First-principles data

crystal, space group, system, lab value, method, remark, result
(010)-oriented Mn5FeCo6 surface, "Cmmm, #65", 17.9 Å thick, -, r2SCAN+rVV10, -, electron work function 4.50 eV
Sr2AgZn, "P4/mmm, #123", -, -, r2SCAN, -, electronic DOS in a window of about ±0.4 eV centered on the Fermi energy 0.719 states/eV per atom
In2Ga4Te5Se, "Cm, #8", "ultrathin sheet, 2-layer stack", -, HSE06+D3(BJ), doubtful, electron affinity (EA) 3.43 eV
YCuSe2, P2/m, -, -, r2SCAN, -, direction-averaged hole mass mh (harmonic mean) 0.394 m_0; shear modulus (VRH average) 29.47 GPa; VRH Young's modulus 76.01 GPa; Poisson's ratio (Hill) 0.289; longitudinal wave velocity of the polycrystalline aggregate 4.225 km/s; aggregate shear-wave velocity VS 2.300 km/s
Li2HfTeO6, R3, "P substituting for O (4-fold site), 1 in 24", undoped Li2HfTeO6 (R3): band gap 3.98 eV (powder), HSE06, -, calculated max. energy gap near EF 2.254 eV; calculated occupied-unoccupied gap 2.254 eV; net spin magnetization integrated over the cell 1 μB; highest spin moment of any atom 0.451 μB
(11-20)-oriented Rh3Cu surface, "P-6m2, #187", 4.0 Å thick, -, PBEsol, -, surface energy γ 2.57 J/m2
(11-20)-oriented YCu3P2 surface, "P-3m1, #164", 7.9 Å thick, -, PBEsol, doubtful, electron work function 3.85 eV
Fe3Co3Ni, "P1, #1", "Cu substituting for Co (next to 4 Co, 6 Fe and 4 Ni), 1/12 substitution", -, PBEsol, -, unit-cell parameter a 2.422 Å; cell length b 3.948 Å; c-axis lattice parameter 8.239 Å; average of the 14 shortest interatomic distances from the doping site 2.586 Å; relative change in mean atomic volume 0.219 %
AlB2, "P6/mmm, #191", -, -, PBEsol+SOC, -, electronic DOS in a window of about ±0.4 eV centered on the Fermi energy 0.125 states/eV per atom
TiMnGaC, "P63mc, #186", -, -, LDA, doubtful, highest spin moment of any atom 1.283 μB
(101)-oriented La5Cu4Zn surface, "P4/mmm, #123", 10.6 Å thick, -, r2SCAN, -, electronic DOS in a window of about ±0.2 eV centered on the Fermi energy 0.872 states/eV per atom
Fr2ScInCl6, Fm-3m, -, -, PBEsol, -, bulk modulus K 21 GPa
Cd6SSe2Te3, "P-4m2, #115", "neutral Se vacancy, 24-atom simulation cell, with respect to the elemental phases", -, HSE06, doubtful: it includes the strain energy of another functional's geometry, defect formation energy 2.70 eV
(100)-oriented BaScSn surface, "P4/nmm, #129", 12.4 Å thick, -, MACE-MPA-0 (machine-learned potential), -, surface energy γ 0.63 J/m2
(100)-oriented Re3Ru surface, "Imm2, #44", 8.2 Å thick, -, PBEsol, -, surface energy γ 3.69 J/m2
Au2Ag, Cmcm, "(100) surface, 6.1 Å film", -, r2SCAN, -, average distance from each atom to its closest neighbor 2.855 Å; slab thickness d between the centres of the outermost atoms 4.123 Å; minimum interatomic distance 2.844 Å
CsAuCdSe2, C2/m, -, -, HSE06, -, calculated max. energy gap near EF 2.696 eV; calculated occupied-unoccupied gap 2.696 eV
K2CuCoH6, -, "(11-20) thin film, roughly 11 angstroms thick, using the ordered phase's crystallographic axes, outermost hydrogen atoms replaced by bromine", -, HSE06, -, calculated band-gap energy 1.80 eV
BaHf3N4, "P63/mmc, #194", -, -, r2SCAN+SOC, -, electronic DOS in a window of about ±0.4 eV centered on the Fermi energy 0.261 states/eV per atom
ScNi2Au, "P4/mmm, #123", "neutral Au vacancy, 32-atom simulation cell, with respect to the elemental phases", -, HSE06, doubtful: it includes the strain energy of another functional's geometry, defect formation energy 1.93 eV
RbCO2, "Pbam, #55", -, -, r2SCAN, -, calculated band-gap energy 3.41 eV
(110)-oriented TaIrGe surface, "F-43m, #216", 10.5 Å thick, -, r2SCAN+D3(BJ), -, surface energy γ 2.95 J/m2
(110)-oriented MnFe3 surface, "P4/mmm, #123", 5.9 Å thick, -, PBEsol+DMFT, -, largest screened d-shell local moment in the paramagnetic phase 2.890 μB; largest unscreened (instantaneous) d-shell local moment 3.254 μB
(100)-oriented MgYAl4 surface, "Immm, #71", 8.9 Å thick, -, HSE06, doubtful: it includes the strain energy of another functional's geometry, surface energy γ 1.15 J/m2